Computed values

trigonal ZrNbCN [P3m1, trigonal]
functional: PET-MAD-S 1.6 (machine-learned potential)
remark: without LO-TO splitting
maximum zone-center phonon frequency (no LO-TO splitting): 690 cm⁻¹

tetragonal GaYN$_2$ [P$\bar{4}$m2, tetragonal]
functional: PET-OMat-S (machine-learned potential)
remark: without LO-TO splitting
maximum zone-center phonon frequency (no LO-TO splitting): 580 cm⁻¹

A15 Mo$_3$Ga
functional: PET-OMAD-S (machine-learned potential)
remark: without LO-TO splitting
maximum zone-center phonon frequency (no LO-TO splitting): 266 cm⁻¹

tetragonal HfSiSe [P4/nmm, tetragonal]
functional: PET-OMAD-S (machine-learned potential)
remark: without LO-TO splitting
maximum zone-center phonon frequency (no LO-TO splitting): 332 cm⁻¹

CsCl-type MgAu, uniaxial [001] strain of -2.4%
functional: EAM (force field)
remark: without LO-TO splitting
maximum zone-center phonon frequency (no LO-TO splitting): 258 cm⁻¹

AuCu3-type MgPd$_3$
functional: EAM (force field)
remark: without LO-TO splitting
maximum zone-center phonon frequency (no LO-TO splitting): 345 cm⁻¹

A15 Mo$_3$Ir
functional: GGA-PBEsol
remark: without LO-TO splitting
maximum zone-center phonon frequency (no LO-TO splitting): 286 cm⁻¹

cubic BeTe [F$\bar{4}$3m, cubic], +2.25% isotropic strain within the (001) plane
functional: GGA-PBEsol
remark: without LO-TO splitting
maximum zone-center phonon frequency (no LO-TO splitting): 455 cm⁻¹
measured: BeTe (F-43m): highest zone-centre phonon = 461 cm⁻¹ (film, Raman scattering)

WZrTi2N2 [Amm2]
functional: PET-OMAD-S (machine-learned potential)
remark: without LO-TO splitting
maximum zone-center phonon frequency (no LO-TO splitting): 680 cm⁻¹

AlB2-type ZrB$_2$ [P6/mmm, hexagonal], under 5 GPa pressure
functional: GGA-PBEsol
remark: without LO-TO splitting
maximum zone-center phonon frequency (no LO-TO splitting): 809 cm⁻¹

alpha-Sn [Fd-3m], at 6 GPa
functional: GGA-PBEsol
remark: without LO-TO splitting
maximum zone-center phonon frequency (no LO-TO splitting): 212 cm⁻¹
measured: Sn (alpha-Sn, diamond structure, Fd-3m): highest zone-centre phonon = 197 cm⁻¹ (film, Raman spectroscopy)

tetragonal PbTiO3 [P4mm]
functional: GGA-PBEsol
remark: without LO-TO splitting
maximum zone-center phonon frequency (no LO-TO splitting): 653 cm⁻¹
measured: highest zone-centre phonon = 626.8 cm⁻¹ (tetragonal perovskite, ceramic, 300 K, unpolarised Raman)